First-principles data

* GaBNP (P-6m2), +1.6% uniaxial strain along [11-20]: PBE+D3(BJ) volume 15 Å³ per atom
* rhombohedral bismuth: PBE+D3(BJ) volume 35 Å³ per atom; vs measured: volume = 35.38 Å³/atom (diffraction)
* SrAl₂SnO₆ (R32): rigid-ion Morse (force field) volume 11 Å³ per atom
* HfOs (Pm-3m), -2% biaxial strain in the (111) plane: PBE volume 17 Å³ per atom; vs measured: unstrained HfOs (Pm-3m): volume = 16.99 Å³/atom (diffraction)
* Ge4OS3 (Pm), -2.4% uniaxial strain along [010]: LDA volume 18 Å³ per atom
* VFe₃P₄O₁₆ (Pm): PBE+U volume 12 Å³ per atom
* Si2GeSn (R3m), +1.5% biaxial strain in the (10-10) plane: PET-MAD-S 1.6 (machine-learned potential) volume 25 Å³ per atom
* MgInAlO₄ (R3m), under uniaxial strain of +1.5% in the [0001] direction: SevenNet-l3i5 (machine-learned potential) volume 12 Å³ per atom
* strontium diazenide (I4/mmm): PBEsol volume 15 Å³ per atom
* half-Heusler ErNiSb (F-43m): PBEsol volume 20 Å³ per atom; vs measured: volume = 20.55 Å³/atom (diffraction)
* NiCoSi4 (P4/mmm): PBEsol volume 13 Å³ per atom
* TiMoN2 (P63/mmc), +1% biaxial strain in the (0001) plane: LDA volume 10 Å³ per atom
* ordered Cd₀.₅Hg₀.₂₅Zn₀.₂₅S (P3m1), biaxial ε_∥ = +1.6%, (0001) plane: PET-OMAD-S (machine-learned potential) volume 24 Å³ per atom
* CoNi₂Si₆ (Immm), under uniaxial strain of +1% in the [010] direction: PBEsol volume 13 Å³ per atom
* ordered Mg₀.₅Zn₀.₅S₀.₇₅Se₀.₂₅ (P1), Cm site ordering, fraction of unlike pairs = 58%: PBEsol volume 22 Å³ per atom
* MgCdSe2 (P63mc): PET-OMat-S (machine-learned potential) volume 28 Å³ per atom